Crystal & Symmetry & Case & Method & Remark & Result & lab value \\
\hline
ordered SnGeTe2.25S0.75 & P1 & - & LDA & - & calculated energy band gap 0.26 eV & - \\
ordered Sn0.5Ge0.25Si0.25O2 & Imm2 & - & rigid-ion Morse (force field) & - & volume per atom 10.4 Å³ per atom & - \\
trigonal Se & - & - & PBE+D3(BJ) & - & calculated smallest valence-to-conduction band gap at the same k-point 0.508 eV & smallest direct gap 1.95 eV (at an unstated temperature) \\
WMo3S8 & Pmm2 & -1% biaxial strain in the (010) plane & PET-OMAD-S+D3(BJ) (machine-learned potential) & - & volume per atom 16.1 Å³ per atom & - \\
InBN2 & R3m & - & GGA-PBEsol & - & direction-averaged hole mass m_h (harmonic mean) 0.333 mₑ & - \\
La2Y2Lu2O9 & P3m1 & under uniaxial strain of +2.4% in the [0001] direction, other dimensions fixed & HSEsol & - & calculated smallest valence-to-conduction band gap at the same k-point 5.243 eV & - \\
AlVC2 & P3m1 & +2% equibiaxial strain in (0001), other strain components zero & LDA & - & near-Fermi-level density of states (DOS, window half-width ≈ 0.2 eV) 0.288 states/eV per atom & - \\
ordered Zr0.5Hf0.5O2 & P-4m2 & under uniaxial strain of +3.6% in the [110] direction, other dimensions fixed & GGA-PBE & without LO-TO splitting & highest Γ-point phonon frequency 607 cm⁻¹ & - \\
ordered GeS0.5Se0.5 & R-3m & - & GGA-PBE & without LO-TO splitting & highest Γ-point phonon frequency 191 cm⁻¹ & - \\
FeLa2BiO6 & R-3 & +0.8% uniaxial strain along [1-100] & GGA-PBEsol & - & magnetization M 0.50 Bohr magnetons per atom & - \\
ordered Hg0.5Zn0.5S0.5Te0.5 & P3m1 & - & PET-OMAD-S+D3(BJ) (machine-learned potential) & - & formation enthalpy -0.26 eV atom⁻¹ & - \\
ordered Na0.4Li0.6F & I4/mmm & biaxial ε_∥ = -1.5%, (001) plane & GGA-PBE & - & strain energy 1.404 meV/atom; average in-plane stress (σ_xx + σ_yy)/2 (tensile > 0) -1.763 GPa & - \\